When HfTi3O8 in Cmmm (under biaxial strain of -1.5% in the (010) plane) is calculated with PBEsol (remark: doubtful), the energy relative to the unstrained cell is 10.41 meV/atom.
When ilmenite cadmium metastannate in R-3 (under biaxial strain of +4.5% in the (11-20) plane) is calculated with PBEsol, the mean in-plane stress, positive in tension is 7.822 GPa.
We ran PET-OMAD-S (machine-learned potential) on CsCl-type LiMg (at p = 3 GPa) (remark: without LO-TO splitting) and found that its top optical phonon is 360 cm-1.
When GeZnO2 in P3m1 is calculated with PBEsol, the lowest optical phonon at the zone centre (negative if imaginary) is -37.48 cm⁻¹.
When Sr3CrGaO6 in R-3c is calculated with PBE+U, the volume is 13.6 Å³/atom.
When MgZnO2 in P4/mmm (under biaxial strain of +1% in the (001) plane) is calculated with GW (G0W0@PBE), the calculated band gap is 2.76 eV. When MgZnO2 (alloy, P63mc) is measured, the band gap is 4.5 eV (film).
We ran PBEsol on AuAgPb3 in C2 and found that its volume is 25.1 Å³/atom.
When Ti6TaVC4 in Cm (at p = 6 GPa) is calculated with r2SCAN, the volume is 12.6 Å³/atom.
When rubidium graphite in P6/mmm (biaxially strained by +2% in the (0001) plane, cell otherwise fixed) is calculated with PBE, the density of states within about 0.2 eV of the Fermi level is 0.249 states/eV per atom and the mean in-plane stress, positive in tension is 11.63 GPa.
We ran rigid-ion Morse (force field) on Ruddlesden-Popper Sr2SnO4 in I4/mmm (-1.2% biaxial strain in the (100) plane) (remark: without LO-TO splitting) and found that its top optical phonon is 796 cm-1.
When Hf3ZrO8 in P-43m is calculated with MACE-MPA-0+D3(BJ) (machine-learned potential), the lowest optical phonon at the zone centre (negative if imaginary) is -128.7 cm⁻¹.
When MgSn5O6 in P4mm is calculated with r2SCAN+rVV10, the mean electron mass is 0.37 m_e.
When HfSiC2 in P63mc (under biaxial strain of +1.5% in the (10-10) plane) is calculated with LDA, the calculated smallest direct gap is 0.945 eV.
We ran PBE+D3(BJ) on In6Ga2Se5S3 in Pm (-0.8% biaxial strain in the (001) plane) and found that its volume is 26.8 Å³/atom.
We ran r2SCAN on PtCoSi2 in Pmc21 (+2.4% uniaxial strain along [100], other dimensions held) and found that its density of states within about 0.2 eV of the Fermi level is 0.173 states/eV per atom.
When In2Ga3As5 in R3m (biaxially strained by +1.5% in the (0001) plane, cell otherwise fixed) is calculated with PBEsol, the energy relative to the unstrained cell is 5.015 meV/atom and the mean in-plane stress, positive in tension is 2.082 GPa.
When NiCuIn in P3m1 is calculated with MACE-MPA-0 (machine-learned potential), the volume is 14.6 Å³/atom.
We ran MACE-MPA-0 (machine-learned potential) on Lu2ScAlO6 in P4/mmm and found that its shear modulus (Hill average) is 106.0 GPa, its Young's modulus (Hill average) is 266.5 GPa, its elastic constant C11 is 326.5 GPa, its elastic constant C12 is 141.5 GPa, its elastic constant C13 is 87.05 GPa and its elastic constant C33 is 359.6 GPa.
When Mg3O2Se in P-3m1 (on the lattice of Mg3O2S) is calculated with SevenNet-0 (machine-learned potential), the shear modulus (Hill average) is 68.47 GPa, the Young's modulus (Hill average) is 177.9 GPa, the elastic constant C11 is 221.1 GPa, the elastic constant C12 is 116.4 GPa, the elastic constant C13 is 96.81 GPa and the elastic constant C33 is 265.0 GPa.
We ran PBEsol on TaNb3N4 in P-6m2 and found that its energy of formation is -1.34 eV/atom.
When Mo2S3Te in P-3m1 is calculated with PBE+D3(BJ), the energy of formation is -0.77 eV/atom.
We ran PBE on HfCo6Ge6 in P6/mmm and found that its net moment is 0.00 μB/atom.
When Ba2ZrTiO6 in P4/mmm (uniaxial strain ε = -1% along [110]) is calculated with PBE, the energy relative to the unstrained cell is 1.168 meV/atom and the uniaxial stress, positive in tension is -2.466 GPa.
We ran HSE06@PBE on MgZn2HgSe4 in Pmm2 (under biaxial strain of -1% in the (001) plane) and found that its calculated band gap is 1.49 eV.
When Al4P3As in Amm2 (uniaxial strain ε = -1.2% along [010]) is calculated with rSCAN, the mean electron mass is 0.31 m_e.
When Te3MoO12 in R-3 is calculated with PET-OMAD-S (machine-learned potential), the lowest optical phonon at the zone centre (negative if imaginary) is 92.42 cm⁻¹.
We ran RPBE on LiNiOS in R3m (at 4 GPa) and found that its volume is 11.4 Å³/atom.
When FeCoB2 in Imma is calculated with PET-OMat-S (machine-learned potential), the bulk modulus is 272 GPa.
When WMoO5 in C2/m (C2/m order with 71% unlike pairs) is calculated with r2SCAN (remark: doubtful: it includes the strain energy of another functional's geometry), the energy relative to the Amm2 order is -1.647 meV/atom.
When PdAgCuSb in P3m1 is calculated with LDA, the density of states within about 0.2 eV of the Fermi level is 0.406 states/eV per atom.
When a two-dimensional structure of CoVS2Br2 (strained +0.75% along both in-plane axes) is calculated with HSEsol, the net moment is 0.33 μB/atom.
When Co2Pt2GeSi3 in Pm is calculated with r2SCAN, the density of states within about 0.2 eV of the Fermi level is 0.155 states/eV per atom.